First-principles data

We ran r2SCAN on ScN in P63/mmc and found that its calculated smallest direct gap is 0.368 eV. As measured, ScN (rock-salt, Fm-3m) has a smallest direct gap of 2.1 eV.

We ran HSE06@PBE on Ba2 La1 O6 Ta1 in #148 (ε_biax = +4.5% in the (0001) plane) and found that its calculated smallest direct gap is 4.897 eV.

When stannite Cu2CdSnSe4 in #121 is calculated with HSE06, the calculated smallest direct gap is 0.587 eV. Measurements on it find a band gap of 0.94 eV (stannite, direct).

When Al1 In1 O3 in #194 (at 3 GPa) is calculated with PBE+D2, the calculated smallest direct gap is 2.589 eV.

We ran HSEsol on PbGeO2 in P4/nmm and found that its calculated smallest direct gap is 2.368 eV.

When InScN2 in P3m1 (at 6 GPa) is calculated with PBE, the calculated smallest direct gap is 1.530 eV.

We ran PW91 on C2 Ge1 Si1 in #156 (same cell size and shape as SnSiC2) and found that its calculated smallest direct gap is 2.706 eV.

When cuprite (Cu2O) is calculated with GW (G0W0 from LDA), the calculated smallest direct gap is 1.372 eV. When it is measured, the band gap is 2.1 eV (direct).

When Ge1 O4 Zn3 in #160 is calculated with HSE06, the calculated smallest direct gap is 2.067 eV.

When Si4 Sn1 in #160 is calculated with r2SCAN+SOC, the calculated smallest direct gap is 0.468 eV.

When ceria (CeO2) in Fm-3m is calculated with r2SCAN, the calculated smallest direct gap is 2.298 eV. When it is measured, the smallest direct gap is 3.27 eV (cubic fluorite, powder, UV-vis absorption).

We ran PBE on As2 In5 P3 in #160 and found that its calculated smallest direct gap is 0.175 eV. In experiments on As2 In5 P3 (alloy, F-43m), the band gap is 0.93 eV (film, 4 K, photoluminescence).

When Bi1 Na1 O3 in #167 is calculated with HSE06@PBE, the calculated smallest direct gap is 1.311 eV.

We ran GW (G0W0 from PBE) on zincblende GaP and found that its calculated smallest direct gap is 2.716 eV. Experimentally, it has a smallest direct gap of 2.9 eV (300 K).

We ran HSE06 on Al1 Cl1 In1 P1 in #160 and found that its calculated smallest direct gap is 1.763 eV.

We ran PBE on Be1 Se1 in #136 and found that its calculated smallest direct gap is 4.186 eV. In experiments on Be1 Se1 (zincblende, F-43m), the smallest direct gap is 5.5 eV (direct gap at zone centre).

We ran r2SCAN+rVV10 on Cl3 Cs2 I3 Pb2 in #115 (at 1.5 GPa) and found that its calculated smallest direct gap is 1.766 eV.

When In1 Na1 O2 in #166 (under uniaxial strain of +2% in the [11-20] direction, other dimensions fixed) is calculated with PBEsol, the calculated smallest direct gap is 1.956 eV. Measurements on unstrained In1 Na1 O2 (rhombohedral delafossite, R-3m) find a band gap of 3.9 eV (powder, diffuse reflectance spectroscopy).

When Ag2 Ge1 Mg1 Te4 in #82 (ε_biax = -0.8% in the (001) plane) is calculated with HSE06@PBE (remark: doubtful: the step to a band edge, which was taken from another method's bands, may not hold here), the calculated smallest direct gap is 1.018 eV.

We ran GW (G0W0 from PBE) on B1 SrTe (uniaxial strain ε = -1% along [111]) and found that its calculated smallest direct gap is 3.643 eV. In experiments on unstrained SrTe (Fm-3m), the smallest direct gap is 3.6 eV (optical spectroscopy).

We ran PBE on an atomically thin sheet of In1 S1 (uniaxial strain εyy = -0.8%, y in-plane and ⊥ shortest lattice vector) and found that its calculated smallest direct gap is 1.839 eV.

When Mo1 Si4 W1 in #3 (ε_biax = +1% in the (100) plane) is calculated with PBE0 (remark: doubtful: the step to a band edge, which was taken from another method's bands, may not hold here), the calculated smallest direct gap is 1.723 eV.

We ran PBEsol+D3(BJ) on zinc-blende AlP in F-43m (-0.8% biaxial strain in the (001) plane) and found that its calculated smallest direct gap is 3.387 eV. Experimentally, unstrained AlP (F-43m) has a smallest direct gap of 3.62 eV.

We ran PBE0@PBE on Ge1 O3 Zn1 in #72 and found that its calculated smallest direct gap is 4.962 eV.